{"formula": "HgSeSnTe", "sg": "Pm", "xc": "LDA", "remark": "doubtful", "density of states within about 0.2 eV of the Fermi level [states/eV per atom]": 0.369, "mean Fermi velocity [10⁵ m/s]": 6.270}
{"formula": "Co8Ta3Ti", "sg": "P-4m2", "xc": "PET-OMat-S (machine-learned potential)", "volume [Å³ per atom]": 12.5}
{"formula": "C2SiZr", "sg": "P63mc", "xc": "PET-OMat-S (machine-learned potential)", "shear modulus (Hill average) [GPa]": 52.97, "Young's modulus (Hill average) [GPa]": 142.4, "elastic constant C11 [GPa]": 249.1, "elastic constant C12 [GPa]": 97.72, "elastic constant C13 [GPa]": 90.37, "elastic constant C33 [GPa]": 325.9}
{"formula": "MoW3", "sg": "C2/m", "case": "atomic ordering with Immm symmetry", "xc": "PET-OMAD-S (machine-learned potential)", "energy relative to the P2/m order [meV/atom]": -1.170}
{"formula": "diamond (C)", "case": "+0.75% isotropic strain within the (111) plane", "xc": "HSE06", "calculated band gap [eV]": 5.31, "measured": "C (diamond, Fd-3m): band gap = 5.45 eV (undoped)"}
{"formula": "Mg2SSe", "sg": "P3m1", "case": "external pressure of 10 GPa", "xc": "PBE", "volume [Å³ per atom]": 19.0}
{"formula": "GaP", "xc": "RPBE+D3", "Poisson's ratio (Hill average)": 0.249, "Vickers hardness (empirical estimate) [GPa]": 7.425, "longitudinal speed of sound in a polycrystal [km/s]": 6.087, "transverse speed of sound in a polycrystal [km/s]": 3.519, "elastic Debye temperature [K]": 421.2, "measured": "Poisson's ratio = 0.31 (single crystal), nanoindentation hardness = 12.5 GPa, longitudinal speed of sound = 6.3 km/s, transverse speed of sound = 3.75 km/s, Debye temperature = 446 K (sphalerite)"}
{"formula": "Cl2Pb", "case": "sheet", "xc": "PBE", "calculated smallest direct gap [eV]": 3.700}
{"formula": "HfOS", "sg": "P213", "xc": "PBE", "volume [Å³ per atom]": 15.5}
{"formula": "K2PdCl4", "sg": "P4/mmm", "case": "+3.6% biaxial strain in the (100) plane", "xc": "r2SCAN", "lattice constant c [Å]": 4.224, "density [g/cm³]": 2.516, "mean distance to the nearest neighbour [Å]": 2.599, "shortest distance from K to its first shell of neighbours [Å]": 3.267, "longest distance from K to its first shell of neighbours [Å]": 3.331, "strain normal to the (100) plane [%]": -1.279, "measured": "unstrained K2PdCl4 (H1_5 type, P4/mmm): a = 7.05, c = 4.11 Å; unstrained K2PdCl4 (P4/mmm): density = 2.67 g/cm³ (298 K)"}
{"formula": "Si-XII", "case": "-1% isotropic strain within the (0001) plane", "xc": "PET-MAD-S 1.6 (machine-learned potential)", "lowest optical phonon at the zone centre (negative if imaginary) [cm⁻¹]": 137.5}
{"formula": "AsTe", "sg": "Fm-3m", "case": "+2.4% uniaxial deformation along [111]", "xc": "PBEsol", "uniaxial stress, positive in tension [GPa]": 0.887}
{"formula": "Mo3NbSe8", "sg": "Pmm2", "case": "-1.5% isotropic strain within the (001) plane", "xc": "r²SCAN+D3(BJ)", "remark": "doubtful", "density of states within about 0.4 eV of the Fermi level [states/eV per atom]": 0.257}
{"formula": "AlAs4In4P", "sg": "I4mm", "xc": "PET-OMAD-S (machine-learned potential)", "lowest optical phonon at the zone centre (negative if imaginary) [cm⁻¹]": 15.54}
{"formula": "Al2BiLaO6", "sg": "R32", "xc": "PBE+D4", "remark": "doubtful: it includes the strain energy of another functional's geometry", "formation energy [eV per atom]": -2.84}
{"formula": "L10 NiFe", "sg": "P4/mmm", "case": "+1% biaxial strain in the (001) plane", "xc": "PW91", "magnetic moment [μB per atom]": 1.64, "measured": "unstrained Fe0.5Ni0.5 (alloy, Fm-3m): saturation moment per atom = 1.56 μB (single crystal, 300 K, disordered, volume magnetization)"}